Task: estimate the r2SCAN result for NbWCr₂N₂ (P4mm).
Answer: electronic DOS in a window of about ±0.2 eV centered on the Fermi energy 0.373 states/eV per atom

Task: estimate the WC result for HfSnTi₂O₈ (P2) (remark: doubtful: it includes the strain energy of another functional's geometry).
Answer: formation energy from the elements -2.9 eV per atom

Task: estimate the PBEsol result for ScAlN2 (P4/mmm) (-0.8% biaxial strain in the (110) plane).
Answer: V/N 10 Å^3/atom

Task: estimate the MACE-MPA-0 (machine-learned potential) result for CdZnSeS (I2₁2₁2₁).
Answer: V/N 25 Å^3/atom

Q: What does optB88-vdW give for PtPdTe4 (C2/m) (-0.8% biaxial strain in the (001) plane)?
A: The electronic DOS in a window of about ±0.2 eV centered on the Fermi energy is 0.447 states/eV per atom.

As measured, Al0.2Ga0.8N (alloy, wurtzite, P63mc) has a band gap of 3.88 eV (film, 295 K, optical transmission).
Q: What does PBEsol give for Ga₄AlN₅ (I4̄m2) ((100) biaxial strain, ε = -1.5%)?
A: The computed lowest direct band-gap energy E_dir is 2.187 eV.

Task: estimate the PBE result for a sheet of lead iodide (biaxially strained in plane by -1%).
Answer: valence band maximum below the vacuum level 6.4 eV

Task: estimate the PBE result for Sc₃InAlN₅ (Imm2) ((001) biaxial strain, ε = -1.5%).
Answer: longest In–neighbour distance in the first coordination sphere 2.314 Å and lattice strain perpendicular to the (001) planes 0.807 %

Q: What does rev-vdW-DF2 give for SiH (P3̄m1) ((0001) biaxial strain, ε = -2%)?
A: The total energy per atom referenced to zero strain is 5.946 meV/atom and the mean in-plane stress σ_∥ (positive = tensile) is -2.925 GPa.

Q: What does LDA give for ScInGa2O6 (R3) (+0.75% biaxial strain in the (0001) plane)?
A: The hole effective mass (harmonic mean over directions) is 2.050 m_e.

Task: estimate the MACE-MPA-0 (machine-learned potential) result for CrMnAs2 (Pmc21).
Answer: incompressibility 60 GPa

Q: What does PBE+D3(BJ) give for Ga₂TeSe (P6̄m2) (uniaxial [112̄0] strain of -1.6%)?
A: The hole effective mass (harmonic mean over directions) is 0.117 m_e, the total energy per atom referenced to zero strain is 1.796 meV/atom and the uniaxial stress (+ tensile, − compressive) is -1.250 GPa.

Q: What does PBE give for HfNb₂N₃ (P4/mmm) (P = 6 GPa)?
A: The computed electronic band gap is 0.0 eV.

Task: estimate the mBJ result for SnGeO₂ (P4mm).
Answer: CBM effective mass 0.29 m_e

As measured, NiSi (P213) has a bulk modulus of 161 GPa (powder, diamond anvil cell XRD at room temperature).
Q: What does BLYP give for B20 NiSi (P213)?
A: The incompressibility is 151 GPa.

Q: What does PBEsol give for SrCdAsBr (Pmm2)?
A: The formation energy from the elements is -0.9 eV per atom.

Q: What does MS2 give for InLiO (P4/mmm) (at 7.5 GPa)?
A: The electronic DOS in a window of about ±0.2 eV centered on the Fermi energy is 0.135 states/eV per atom.

Q: What does WC give for Ge₃SSeTe (P3m1) (ε_biax = -2.25% in the (112̄0) plane, all other strains zero)?
A: The computed lowest direct band-gap energy E_dir is 0.444 eV.

In experiments on Tl2SnF6 (P-3m1), a = 6.09, c = 4.878 Å (powder X-ray diffraction).
Q: What does PBE give for Tl₂SnF₆ (P3̄m1)?
A: The mass density is 6.492 g/cc, the average nearest-neighbor distance ⟨d_NN⟩ is 2.227 Å, the lattice constant a is 6.177 Å, the c lattice constant is 4.966 Å and the average Tl-site bond length (12 nearest neighbors) is 3.122 Å.

Task: estimate the PBE result for Ni₂AsI (R3m).
Answer: V/N 22 Å^3/atom

Q: What does PBE give for SnHfSi₂O₈ (Pmmm)?
A: The CBM effective mass is 0.38 m_e.

Q: What does PBE give for a sheet of WV2MoO10?
A: The magnetic moment is 0.1 μB/atom.

Q: What does r2SCAN give for palmierite-type strontium orthovanadate (uniaxial [0001] strain of -1.2%)?
A: The total energy per atom referenced to zero strain is 1.066 meV/atom and the uniaxial stress (+ tensile, − compressive) is -2.038 GPa.

Task: estimate the PBE+D3(BJ) result for cerium monoxide (R3m) (remark: not the ground state).
Answer: largest atomic spin magnetic moment 0.734 Bohr magnetons

Task: estimate the rev-vdW-DF2 result for Hf₂PtSe₄Te₂ (P3m1).
Answer: V/N 25 Å^3/atom

As measured, Co0.75Mn0.25 (alloy, Fm-3m) has a saturation moment per atom of 0.5 μB (magnetisation).
Q: What does r2SCAN give for MnCo₃ (Pm3̄m)?
A: The magnetic moment is 2.3 μB/atom.

Q: What does PBEsol give for Pb2AsVO6 (Pmm2)?
A: The magnetic moment is 0.0 μB/atom.

Q: What does r2SCAN give for Al₄ZrC₄ (P3̄m1) (P = 8 GPa)?
A: The V/N is 11 Å^3/atom.

Q: What does PBEsol give for RuCoSi₂ (P2₁) ((001) biaxial strain, ε = -4.5%)?
A: The lattice constant a is 4.355 Å, the unit-cell edge length b is 4.356 Å, the c lattice constant is 4.814 Å, the mass density is 7.863 g/cc, the average nearest-neighbor distance ⟨d_NN⟩ is 2.288 Å and the min. Co–1NN distance is 2.289 Å.

Task: estimate the PBE result for NaLiTaNbO₆ (R3).
Answer: computed lowest direct band-gap energy E_dir 3.249 eV

When NaBr (Fm-3m) at ambient pressure is measured, the band gap is 7.1 eV.
Task: estimate the GW (G0W0@PBE) result for rock-salt NaBr (Fm-3m) (at 3 GPa).
Answer: computed lowest direct band-gap energy E_dir 6.944 eV

Task: estimate the PBE result for Li₅SbO₅ (C2/m) (uniaxial [001] strain of +1.5%).
Answer: CBM effective mass 0.52 m_e